Simulation summary

When Ga (Cmce) (+1.2% (100) biaxial strain) is calculated with SevenNet-l3i5 (machine-learned potential), the lowest q = 0 optical phonon frequency ν_opt (minus sign if imaginary) is 49.06 cm⁻¹.

We ran MACE-MPA-0 (machine-learned potential) on Pd2Pt (Cmcm) (at 8 GPa) and found that its cell volume per atom is 14.8 Å3/atom.

When MgPb2O3 (P4mm) is calculated with rev-vdW-DF2, the unit cell dimension a is 4.008 angstrom, the c is 13.67 angstrom, the calculated density is 7.361 g cm⁻³ and the mean nearest-neighbor separation is 2.183 angstrom.

When cubic perovskite SrNbO3 is calculated with PBE (remark: doubtful), the density of states N(E) averaged over approximately EF ± 0.2 eV is 0.235 states/eV per atom.

We ran PBEsol on AlB2 (P6/mmm) (-1.5% (0001) biaxial strain) and found that its density of states N(E) averaged over approximately EF ± 0.2 eV is 0.124 states/eV per atom, its elastic strain energy is 8.679 meV per atom and its mean biaxial stress (tension positive) is -10.84 GPa.

We ran PET-OMat-S (machine-learned potential) on Fe3Mn5Pt8 (Amm2) (remark: not the ground state; without LO-TO splitting) and found that its highest-frequency Γ mode without LO–TO splitting is 261 cm⁻¹.

When Sr2ZrSnO6 (Amm2) is calculated with MACE-MPA-0 (machine-learned potential), the lowest q = 0 optical phonon frequency ν_opt (minus sign if imaginary) is 26.75 cm⁻¹.

We ran mBJ on ordered Mg0.375Zn0.625O (P3m1) (P3m1-type order, 38% pairs of dissimilar atoms) and found that its computed electronic band gap is 3.23 eV.

We ran HSE06@PBE on GeS2-II and found that its computed electronic band gap is 3.28 eV. When GeS2 (phase not stated) is measured, the band gap is 3.4 eV.

We ran PBEsol on PdMnSb (F-43m) (cell parameters taken from NiMnSb) and found that its density of states N(E) averaged over approximately EF ± 0.2 eV is 0.213 states/eV per atom, its Fermi-surface average of vF is 9.342 10⁵ m/s, its near-EF spin polarization is 86.51 %, its maximum atom-resolved spin moment is 3.663 Bohr magnetons, its ħω_p (directional average) is 5.655 eV and its orientationally averaged ρλ figure of merit is 15.33 10⁻¹⁶ Ω m². As measured, unstrained PdMnSb (half-Heusler, F-43m) has an ordered moment of 3.95 μB (for Mn, spin moment only, XMCD sum rules).

We ran vdW-DF on Ti2N2O (Cmc2_1) (uniaxial strain ε = -4.5% along [100]) and found that its elastic strain energy is 10.66 meV per atom and its stress along the uniaxial loading direction (positive for tension) is -4.249 GPa.

When Cd2Zn2S3Se (Pm) is calculated with Stillinger-Weber (force field), the cell volume per atom is 22.9 Å3/atom.

When HfNiSi (F-43m) is calculated with PBEsol, the cell volume per atom is 15.6 Å3/atom.

We ran r2SCAN on Hf3SnO8 (P-4m2) (remark: doubtful) and found that its mh* (harmonic average over directions) is 1.798 m0.

When CoNi3 (Cmmm) is calculated with PBEsol, the computed electronic band gap is 0.00 eV.

When ordered ZnSe0.5Te0.5 (P3m1) is calculated with PBE+D3(BJ), the cell volume per atom is 25.7 Å3/atom.

We ran rev-vdW-DF2 on FePS3 (C2/m) (-1.2% (001) biaxial strain) (remark: not the ground state) and found that its cell volume per atom is 18.5 Å3/atom. Experiment gives unstrained FePS3 (C2/m) a volume of 19.73 Å³/atom (diffraction).

We ran rev-vdW-DF2 on MnSnN2 (P3m1) (-0.75% (0001) biaxial strain) and found that its net magnetic moment μ is 0.57 Bohr magnetons per atom.

We ran PBE0 on ilmenite MgSnO3 and found that its computed electronic band gap is 4.93 eV. Experiment gives MgSnO3 (phase not stated) an optical gap of 3.38 eV (film, direct allowed, spray-deposited from 1:1 Mg:Sn solution, annealed at 500 C, Tauc plot).

We ran PBE+D3(BJ) on AgH2AlCO5 (Imma) (cell parameters taken from NaH2AlCO5) and found that its computed minimum vertical band gap is 2.567 eV.

When B4NPAs2 (Pmm2) is calculated with PBE+D3(BJ), the formation enthalpy is 0.31 eV per atom.

We ran r2SCAN+D3(BJ) on SnSSe (P63mc) (at 1 GPa) and found that its density of states N(E) averaged over approximately EF ± 0.2 eV is 0.277 states/eV per atom.

When Fe (I4/mmm) (uniaxial strain ε = +1.2% along [001]) is calculated with PBE, the density of states N(E) averaged over approximately EF ± 0.4 eV is 1.232 states/eV per atom, the maximum phonon frequency at Γ (simulation cell) is 270.4 cm⁻¹, the maximum atom-resolved spin moment is 1.605 Bohr magnetons, the elastic strain energy is 0.874 meV per atom and the stress along the uniaxial loading direction (positive for tension) is 2.725 GPa. Measurements on unstrained Fe (fcc, Fm-3m) find an ordered moment of 0.7 μB (for Fe, metastable fcc phase).

We ran PBEsol on ordered In0.5Ga0.25Al0.25N (P3m1) ((0001) biaxial strain, ε∥ = +1%, ε⊥ = 0) and found that its computed electronic band gap is 0.45 eV.